Simulation summary

compound  symmetry  theory  formation energy [eV per atom]  experiment
triclinic Y13Rh4Sb9Te4  P-1, No. 2  DFT (r2SCAN)  -1.31  -
monoclinic Cs4Fe3F13  P2/m, No. 10  r2SCAN+U  -2.86  -
hexagonal CuTaS2  P6_3/mmc, No. 194  DFT (r2SCAN)  -0.80  -
tetragonal Sc2UHfN4  I4/mmm, No. 139  DFT (r2SCAN)  -1.93  -
RbNi(SO4)2  P-3  r2SCAN+U  -1.58  -
orthorhombic CuClF  Pmmn, No. 59  r2SCAN+rVV10  -1.27  -
cubic Cs(PF6)He2  Fm-3m, No. 225  r2SCAN0  -2.49  -
orthorhombic TaWCN  Pmm2, No. 25  DFT (r2SCAN)  -0.74  -
Mn3Fe4Co2Si3  Imm2  DFT (PBE)  -0.35  -
hexagonal LaCo  P6_3/mmc, No. 194  DFT (r2SCAN)  -0.07  -
NiAs-type TiS  -  DFT (PBE)  -1.44  formation enthalpy = -269.8 kJ/mol (thermochemical tables of Kubaschewski et al.)
tetragonal PrThAsTe  P4/mmm, No. 123  r2SCAN+rVV10  -1.55  -